Q: What does r2SCAN give for CsLiTe [P$\bar{6}$m2, #187] (remark: doubtful)?
A: The hole effective mass m$_{h}$* harmonically averaged over directions is 0.913 m_e.

Q: What does PET-MAD-S 1.6 (machine-learned potential) give for ZnCdGeSe$_{4}$ [I$\bar{4}$, #82]?
A: The Debye temperature from elastic constants is 212.9 K.

Q: What does PBEsol give for Lu$_{2}$Ga$_{2}$SiGe$_{3}$O$_{14}$ [C2/m, #12]?
A: The mean clamped-ion dielectric constant is 4.607 and the orientationally averaged refractive index in the long-wavelength limit is 2.146.

Task: estimate the PBEsol result for K2CdSnS3Se [Cm].
Answer: lowest zone-center optical phonon frequency (negative if imaginary) 52.97 cm-1, mean clamped-ion dielectric constant 4.844 and orientationally averaged refractive index in the long-wavelength limit 2.201

Q: What does HSE06 give for NbCuZn [P$\bar{6}$m2, #187] (remark: without LO-TO splitting)?
A: The top zone-centre optical mode is 246 cm-1.

Task: estimate the HSE06 result for RaNiBr$_{6}$ [R$\bar{3}$m, #166] (remark: doubtful).
Answer: theoretical direct gap E$_{g}$,dir 0.709 eV

Task: estimate the HSE06 result for VW$_{2}$ [C2/m, #12].
Answer: theoretical E$_{gap}$ 0.00 eV

Task: estimate the PBEsol result for Rb$_{2}$NaLiSe$_{2}$ [P$\bar{4}$m2, #115].
Answer: lowest zone-center optical phonon frequency (negative if imaginary) 58.60 cm-1, mean clamped-ion dielectric constant 4.078, orientationally averaged refractive index in the long-wavelength limit 2.019 and birefringence (n$_{e}$ − n$_{o}$) -0.028

Task: estimate the M06-2X result for BeHgS$_{2}$ [Cm, #8].
Answer: theoretical direct gap E$_{g}$,dir 4.617 eV

Q: What does r2SCAN give for Mg2NbN3 [C2/c]?
A: The formation energy from the elements is -1.24 eV/atom.

Q: What does PBEsol give for CsNaS [P$\bar{6}$m2, #187]?
A: The orientationally averaged refractive index in the long-wavelength limit is 1.979.

Task: estimate the HLE17 result for InGaAl4As6 [P3m1, trigonal].
Answer: CBM effective mass 0.10 m_e

Q: What does vdW-DF3-opt1 give for W2Re2TeSSe6 [Pm, monoclinic]?
A: The average DOS within approximately ±0.4 eV of the Fermi level is 0.375 states/eV per atom.

Measurements on SrAg5 (P6/mmm) find a volume of 21.29 Å³/atom (diffraction).
Q: What does r2SCAN give for SrAg$_{5}$ [F$\bar{4}$3m, #216]?
A: The volume per atom is 20.9 Å³ per atom.

Task: estimate the HSE06 result for ScHf$_{4}$N$_{4}$ [I4/m, #87].
Answer: average DOS within approximately ±0.2 eV of the Fermi level 0.274 states/eV per atom

Q: What does BEEF-vdW give for chalcopyrite ZnSiN$_{2}$?
A: The CBM effective mass is 0.32 m_e.